Computed values

PBEsol predicts that InPdTi₂ [P4/mmm] has an a of 3.948 Å, a cell length c of 4.247 Å, a volumetric mass density of 7.950 g/cm3 and a mean nearest-neighbour distance of 2.792 Å.
r2SCAN gives α-Sn an a of 6.567 Å, a volumetric mass density of 5.569 g/cm3, a mean nearest-neighbour distance of 2.843 Å and a mean bond length at the Sn site for 4-fold coordination of 2.843 Å. In the lab, it shows a = 6.489 Å (α) and a density of 5.77 g/cm³ (α (gray tin, diamond cubic)).
PBEsol predicts that ordered Ga₀.₇₅Al₀.₂₅As₀.₅Sb₀.₅ [P3m1] ((112̄0) in-plane biaxial strain of -3%) has an a of 4.088 Å, a cell length c of 13.27 Å, a volumetric mass density of 5.307 g/cm3, a mean nearest-neighbour distance of 2.479 Å, a shortest Sb–X distance (X in the first shell) of 2.553 Å and a longest center-to-vertex distance in the Sb coordination polyhedron of 2.604 Å.
r2SCAN predicts that Al₄NiLaGe₂ [R3̄m] ((0001) in-plane biaxial strain of -1%) has an a of 4.081 Å, a cell length c of 31.95 Å, a volumetric mass density of 4.873 g/cm3, a mean nearest-neighbour distance of 2.531 Å, a shortest Ge–X distance (X in the first shell) of 2.553 Å and a longest center-to-vertex distance in the Ge coordination polyhedron of 3.060 Å.
r2SCAN gives InGa3AsSb3 [R3m] (-3% biaxial strain in the (0001) plane) an a of 4.203 Å, a cell length c of 43.25 Å, a volumetric mass density of 5.753 g/cm3, a mean nearest-neighbour distance of 2.577 Å, a shortest As–X distance (X in the first shell) of 2.456 Å and a longest center-to-vertex distance in the As coordination polyhedron of 2.538 Å.
r2SCAN gives Cu3Au-type Ir₃Ti ((111) in-plane biaxial strain of -2%) an a of 3.812 Å, a volumetric mass density of 18.73 g/cm3, a mean nearest-neighbour distance of 2.669 Å, a shortest Ir–X distance (X in the first shell) of 2.669 Å, a longest center-to-vertex distance in the Ir coordination polyhedron of 2.722 Å and a strain perpendicular to the (111) plane of 0.933 %. Measurements on unstrained Ir3Ti (AuCu3 type, Pm-3m) find a = 3.858 Å.
r2SCAN predicts that Mn₆V₃NbTa₂ [Cmmm] has an a of 4.178 Å, a b-axis length of 12.56 Å, a cell length c of 5.914 Å, a volumetric mass density of 10.03 g/cm3, a mean nearest-neighbour distance of 2.538 Å and a shortest V–X distance (X in the first shell) of 2.515 Å.
r2SCAN predicts that InZn₂PdBa [Imm2] (2 GPa) has an a of 4.686 Å, a b-axis length of 4.645 Å, a cell length c of 10.43 Å, a volumetric mass density of 7.162 g/cm3, a mean nearest-neighbour distance of 2.754 Å and an average of the 5 shortest interatomic distances from the In site of 2.717 Å.
r2SCAN predicts that 4H-SiC has an a of 3.078 Å, a cell length c of 10.08 Å, a volumetric mass density of 3.222 g/cm3 and a mean nearest-neighbour distance of 1.884 Å. In experiments on SiC (P63mc), a = 3.073, c = 10.05 Å (4H) and the density is 3.16 g/cm³ (4H).
HSE06 gives GeS2 [I-42d] (+1.5% biaxial strain in the (001) plane) an a of 5.818 Å, a cell length c of 8.877 Å, a volumetric mass density of 3.023 g/cm3, a mean nearest-neighbour distance of 2.227 Å, a shortest Ge–X distance (X in the first shell) of 2.227 Å and a longest center-to-vertex distance in the Ge coordination polyhedron of 2.227 Å. Experiment gives unstrained GeS2 (II, I-42d) a = 5.48, c = 9.14 Å. Experiment gives unstrained GeS2 (phase not stated) a density of 2.942 g/cm³.
r2SCAN gives Ni₂RuIrSi₂ [P4mm] an a of 3.494 Å and a mean bond length at the Ir site for 13-fold coordination of 2.747 Å.
r2SCAN gives SnBaLi₂O₄ [I4̄2m] an a of 5.541 Å, a cell length c of 7.306 Å, a volumetric mass density of 4.943 g/cm3, a mean nearest-neighbour distance of 2.083 Å and a mean bond length at the Li site for 4-fold coordination of 2.098 Å.
r2SCAN gives ordered Sn₀.₂₅Si₀.₃₇₅Ge₀.₃₇₅ [Pm] (+1% uniaxial deformation along [001]) an a of 6.755 Å, a b-axis length of 4.070 Å, a cell length c of 7.152 Å, a volumetric mass density of 4.557 g/cm3, a mean nearest-neighbour distance of 2.454 Å and a shortest Ge–X distance (X in the first shell) of 2.395 Å.
r2SCAN gives Ga₄Mn [Im3̄m] (2 GPa) an a of 5.532 Å, a volumetric mass density of 6.551 g/cm3, a mean nearest-neighbour distance of 2.395 Å, a shortest Ga–X distance (X in the first shell) of 2.395 Å, a longest center-to-vertex distance in the Ga coordination polyhedron of 2.395 Å and a dilatation ΔV/V of -2.156 %. Experiment gives Ga4Mn (cubic PtHg4 type, Im-3m) at ambient pressure a = 5.596 Å (300 K, powder X-ray diffraction).
r2SCAN predicts that Al₂RhIr [Fm3̄m] has an a of 5.972 Å, a volumetric mass density of 10.88 g/cm3 and a mean nearest-neighbour distance of 2.586 Å.
r2SCAN+D3(BJ) predicts that CdI2-type SiS₂ [P3̄m1] has an a of 3.275 Å, a cell length c of 5.850 Å, a volumetric mass density of 2.818 g/cm3 and a mean nearest-neighbour distance of 2.301 Å. Experimentally, SiS2 (orthorhombic, Ibam) has a density of 2.02 g/cm³.
r2SCAN gives CuCdSr₄P₂As₂ [Pm] an a of 7.654 Å, a b-axis length of 4.230 Å, a cell length c of 9.372 Å, a volumetric mass density of 4.331 g/cm3, a mean nearest-neighbour distance of 2.634 Å and a conventional unit cell angle β of 111.1 °.
r2SCAN predicts that Ni₈V₃Nb [Immm] ((001) in-plane biaxial strain of +1%) has an a of 4.326 Å, a b-axis length of 7.738 Å, a cell length c of 8.522 Å, a volumetric mass density of 8.327 g/cm3, a mean nearest-neighbour distance of 2.443 Å and a shortest Nb–X distance (X in the first shell) of 2.512 Å.
r2SCAN gives α-MgH2 [P42/mnm] an a of 4.472 Å, a cell length c of 2.989 Å, a volumetric mass density of 1.462 g/cm3, a mean nearest-neighbour distance of 1.927 Å and a minimum pair distance r_min around Mg sites of 1.927 Å. As measured, it has a = 4.501, c = 3.01 Å (α, rutile) and a density of 1.42 g/cm³ (β, rutile type, calculated from unit cell).
r2SCAN gives wurtzite-stannite CdCu₂SiS₄ (2.5 GPa) an a of 7.541 Å, a b-axis length of 6.366 Å, a cell length c of 6.188 Å, a volumetric mass density of 4.425 g/cm3, a mean nearest-neighbour distance of 2.213 Å and a shortest Cd–X distance (X in the first shell) of 2.517 Å. As measured, CdCu2SiS4 (Pmn21) has a = 7.6, b = 6.48, c = 6.25 Å (diffraction, on the paper's own axes). As measured, CdCu2SiS4 (low-temperature, orthorhombic, Pmn21) at ambient pressure has a density of 4.2621 g/cm³ (X-ray density).
r2SCAN predicts that SnRh₂Cr [I4/mmm] has an a of 4.106 Å, a cell length c of 7.180 Å, a volumetric mass density of 10.33 g/cm3, a mean nearest-neighbour distance of 2.727 Å, a shortest Rh–X distance (X in the first shell) of 2.727 Å and a longest center-to-vertex distance in the Rh coordination polyhedron of 2.904 Å. Experiment gives it a = 4.093, c = 7.291 Å (tetragonally distorted Heusler).
r2SCAN predicts that GaNbTiZr [Cmm2] has an a of 4.779 Å, a b-axis length of 4.780 Å, a volumetric mass density of 6.907 g/cm3, a mean nearest-neighbour distance of 2.830 Å and a mean bond length at the Zr site for 14-fold coordination of 3.102 Å.
r2SCAN gives Al₄Ru₅Mo [P4/mmm] an a of 2.992 Å, a cell length c of 15.14 Å, a volumetric mass density of 8.688 g/cm3 and a mean nearest-neighbour distance of 2.587 Å.
r2SCAN gives ordered PbSi₀.₅Ge₁.₅ [Cm] (6 GPa) an a of 13.69 Å, a b-axis length of 4.143 Å, a cell length c of 5.919 Å, a volumetric mass density of 7.220 g/cm3, a mean nearest-neighbour distance of 2.439 Å and a shortest Ge–X distance (X in the first shell) of 2.337 Å.
r2SCAN predicts that CuNiYLa [Amm2] has an a of 4.383 Å, a b-axis length of 3.810 Å, a cell length c of 10.70 Å, a volumetric mass density of 6.508 g/cm3 and a mean nearest-neighbour distance of 2.771 Å.
r2SCAN gives CaAuCuGe2 [I-4m2] an a of 4.256 Å, a cell length c of 10.41 Å, a volumetric mass density of 7.851 g/cm3 and a mean nearest-neighbour distance of 2.644 Å.
HSE06+D3 gives H₂HgF₄ [C2/m] an a of 9.838 Å, a cell length c of 3.798 Å, a volumetric mass density of 5.561 g/cm3, a mean nearest-neighbour distance of 1.259 Å and a conventional unit cell angle β of 96.10 °.
r2SCAN predicts that ordered Mg₀.₅Zn₀.₅O [I4₁/amd] (2.5 GPa) has an a of 4.209 Å, a cell length c of 8.475 Å, a volumetric mass density of 5.383 g/cm3, a mean nearest-neighbour distance of 2.085 Å, a shortest Mg–X distance (X in the first shell) of 2.079 Å and a longest center-to-vertex distance in the Mg coordination polyhedron of 2.105 Å.
r2SCAN gives W₄Ta [R3̄m] an a of 4.512 Å, a cell length c of 13.82 Å, a volumetric mass density of 18.73 g/cm3, a mean nearest-neighbour distance of 2.746 Å, a shortest Ta–X distance (X in the first shell) of 2.769 Å and a longest center-to-vertex distance in the Ta coordination polyhedron of 2.791 Å.
r2SCAN predicts that Ti2HfIn [Cmmm] has an a of 4.630 Å, a b-axis length of 4.639 Å, a cell length c of 7.237 Å, a volumetric mass density of 8.312 g/cm3, a mean nearest-neighbour distance of 2.938 Å and a mean bond length at the Hf site for 8-fold coordination of 2.940 Å.
HSE06 gives GaAl₂Sb₃ [R3] an a of 7.523 Å, a cell length c of 21.46 Å, a volumetric mass density of 4.633 g/cm3, a mean nearest-neighbour distance of 2.663 Å and a mean bond length at the Sb site for 4-fold coordination of 2.667 Å.
r2SCAN predicts that Sn₂HfGeO₈ [Immm] has an a of 6.263 Å, a b-axis length of 6.627 Å, a cell length c of 6.676 Å, a volumetric mass density of 7.389 g/cm3 and a mean nearest-neighbour distance of 1.970 Å.